- Hf2Zr3B10 (space group P6/mmm), spin-orbit: if heavy: the bands' velocities (r²SCAN, with PBEsol's spin-orbit correction) ω_p (r2SCAN + SOC correction, if any) 4.51 eV
- CuPdO2 (space group Pmna): r²SCAN+U with the gap of HSE06, with independent particles Im(ñ) of the film at 365 nm 0.80, film n at 365 nm 3.46
- Rb4NaLu3Ta2O12 (space group P2_12_12): HSE06, on the structure from r²SCANh ε_∞ (HSE06) 3.11
- InSn2Se4 (space group R-3m): optB86b-vdW crystallographic density D_x 6.04 g/cc, decomposition energy (negative if stable) -4 meV atom⁻¹, total density of states (TDOS) at E_F 0.38 per eV per atom
- W2RhPt3 (space group Cm): the Boltzmann equation for a metal (on r²SCAN's electron-phonon coupling, with PBEsol's spin-orbit correction) electron λ_mfp (300 K, r2SCAN, any SOC correction applied) 6.9 nm, phonon contribution to the electrical resistivity at 300 K at the r2SCAN level, with any spin-orbit coupling (SOC) correction included 16.22 μΩ-cm, line resistivity at 8 nm linewidth and 300 K (square cross-section) 11.2 μΩ-cm, r2SCAN Drude scattering time τ of electrons at 300 K, including any SOC correction 9.6 fs, resistivity anisotropy ρ_max/ρ_min (r2SCAN, with any spin-orbit correction) 5.63, lowest principal value of ρ_e-ph at 300 K from r2SCAN with any correction for spin-orbit interaction 8.14 μΩ-cm
- TiTaRe2 (space group P4/mmm): r2SCAN crystallographic density D_x 16.01 g/cc, decomposition energy (negative if stable) 9 meV atom⁻¹, cohesive energy of the solid 7.34 eV atom⁻¹, total density of states (TDOS) at E_F 0.45 per eV per atom
- Na2ZnF4 (space group Pbam): HSE06 calculated direct gap E_g^dir 7.10 eV
- Cu3Ga (space group P6_3/mmc): r²SCAN, Reuss's bound at 300 K Reuss bulk modulus K_R at 300 K (r2SCAN) 138.1 GPa
- PdSeS (space group P2_12_12_1): vdW-DF3-opt2 formation energy per atom -0.28 eV atom⁻¹
- LiZnVO4 (space group R3): r²SCAN+U formation energy per atom -2.26 eV atom⁻¹
- NaBa2Ge2 (space group P4/mbm): r2SCAN crystallographic density D_x 4.22 g/cc, decomposition energy (negative if stable) 77 meV atom⁻¹, cohesive energy of the solid 3.08 eV atom⁻¹, total density of states (TDOS) at E_F 0.59 per eV per atom
- CaGeSBr (space group P-3m1): r²SCAN+rVV10 cell volume per atom 27.0 A^3/atom
- Ca2PbS3 (space group P-3m1): r²SCAN+rVV10 crystallographic density D_x 4.42 g/cc, decomposition energy (negative if stable) 13 meV atom⁻¹, cohesive energy of the solid 4.66 eV atom⁻¹
- RbTlIn2Se4 (space group P4/nbm): r²SCAN+rVV10 shear modulus G 17 GPa, Young modulus 42 GPa
- PbSbTe (space group P3m1): r²SCAN+rVV10 formation energy per atom -0.26 eV atom⁻¹
- MgTe9 (space group C2), temperature: 600, bands: hse06, carriers: holes, doping: 19: phonons at Γ and the response to a field (r²SCAN+rVV10) static permittivity entered in the AMSET transport calculation 36.0, polar phonon effective energy ħω_eff 12 meV
- Cu2ZnTiTe4 (space group P-42m): HSE06 cell volume per atom 28.2 A^3/atom
- chalcopyrite CdSnP2 (space group I-42d), temperature: 300: Boltzmann equation in r²SCAN+rVV10 direction-averaged lattice thermal conductivity κ_L at 300 K from dispersion-corrected r2SCAN 16.6 W/mK, κ_lat along the lowest-conductivity axis (T = 300 K, BTE, r²SCAN) 16.57 W/mK, max-to-min anisotropy ratio of the phonon thermal conductivity at 300 K from r²SCAN BTE calculations 1.00, mean fractional phonon linewidth at T = 300 K from r²SCAN Boltzmann transport calculations 0.48 %, proportion of κ_L due to wave-like phonon tunnelling at 300 K (Boltzmann equation, r2SCAN) 0.61 %; vs measured: thermal conductivity = 14 W/(m K) (chalcopyrite, 300 K)
- Ba2ZnTeO6 (space group R-3m): HSE06 calculated direct gap E_g^dir 3.98 eV, calculated band gap with SOC 3.94 eV; vs measured: band gap = 3.52 eV (12-layer polytype, powder, UV-visible absorption)
- Se2S (space group P2/c): HSE06 calculated band gap E_g 1.68 eV
- Hf4TeS (space group P6_3/mmc): r2SCAN formation energy per atom -0.80 eV atom⁻¹
- Cu2GaAl2 (space group P-3m1), spin-orbit: if heavy: r2SCAN 300 K resistivity of 8-nm-wide square nanowires from r2SCAN, corrected for spin-orbit interaction where applicable 20.5 μΩ-cm
- Sr2PtIn2As3 (space group P-6m2): r²SCAN+rVV10 total magnetic moment per atom 0.00 Bohr magnetons per atom
- MgZnO2 (space group Pmc2_1): HSE06 total magnetic moment per atom 0.00 Bohr magnetons per atom
- CaTi2NbIn2 (space group P4/mmm): PBEsol crystallographic density D_x 6.18 g/cc, decomposition energy (negative if stable) 30 meV atom⁻¹, total density of states (TDOS) at E_F 0.90 per eV per atom
- Cd2GeTe4 (space group I-4), temperature: 600, bands: hse06, carriers: electrons, doping: 19: strained cells' stresses (r²SCAN+rVV10) longitudinal (P-wave) modulus fed into AMSET 53 GPa
- CdP2 (space group Pna2_1), temperature: 300: Boltzmann equation in PET-MAD, on a structure that the potential relaxed and DFT didn't average κ_L at 300 K (MLIP, BTE) 7.50 W/mK, lattice thermal conductivity along the most conductive direction at 300 K from the Boltzmann transport equation with a machine-learned potential 8.15 W/mK, phonon thermal conductivity κ_ph in the direction where it is lowest, from the Boltzmann equation with an ML potential at 300 K 7.10 W/mK, κ_L,max/κ_L,min at 300 K (MLIP, BTE) 1.15, isotropic average of κ_l at 300 K in the absence of isotopic disorder (MLFF-based Boltzmann transport calculation) 7.65 W/mK, MLIP-BTE average phonon linewidth normalized by frequency at 300 K 1.10 %; vs measured: CdP2 (P43212): thermal conductivity = 15 W/(m K) (single crystal, 300 K)
- Si3O6At (space group C2/m): G0W0 with the Bethe-Salpeter equation (from r²SCAN) calculated G0W0+BSE optical gap 1.68 eV, lowest direct exciton energy (G0W0+BSE) 1.69 eV, binding energy E_b of the lowest singlet exciton (G₀W₀ bands) 2.47 eV
- CoCrB2O6 (space group C2/c): r²SCAN+U shear modulus G 134 GPa, Young modulus 335 GPa
- Th4N4S3 (space group Amm2): r2SCAN shear modulus G 48 GPa, Young modulus 124 GPa
- As2Te3 (space group Pnn2), temperature: 300, bands: hse06, carriers: holes, doping: 19: r²SCAN's bands fitted to HSE06's (with spin-orbit coupling) SOC-included HSE06 gap of the input bands 0.90 eV
- Cs6Sr2Si2S8IBr (space group P2_1): r2SCAN formation energy per atom -1.66 eV atom⁻¹